{"formula": "alpha-tin", "sg": "Fd-3m, cubic", "xc": "r²SCAN", "volume [Å³ per atom]": 35.4, "experimental value": "volume 34.19 Å³/atom (diffraction)"}
{"formula": "NaCl-type rubidium iodide", "xc": "PBE", "volume [Å³ per atom]": 52.6, "experimental value": "volume 49.47 Å³/atom (diffraction)"}
{"formula": "Au", "sg": "Fm-3m", "case": "at 4.5 GPa", "xc": "PBEsol", "volume [Å³ per atom]": 16.6, "experimental value": "Au (Fm-3m) at ambient pressure: volume 16.88 Å³/atom (293 K, diffraction)"}
{"formula": "rock-salt strontium sulfide", "sg": "Fm-3m, cubic", "case": "biaxially strained by +3% in the (111) plane", "xc": "PBEsol", "volume [Å³ per atom]": 27.5, "experimental value": "unstrained SrS (Fm-3m): volume 27.14 Å³/atom (diffraction)"}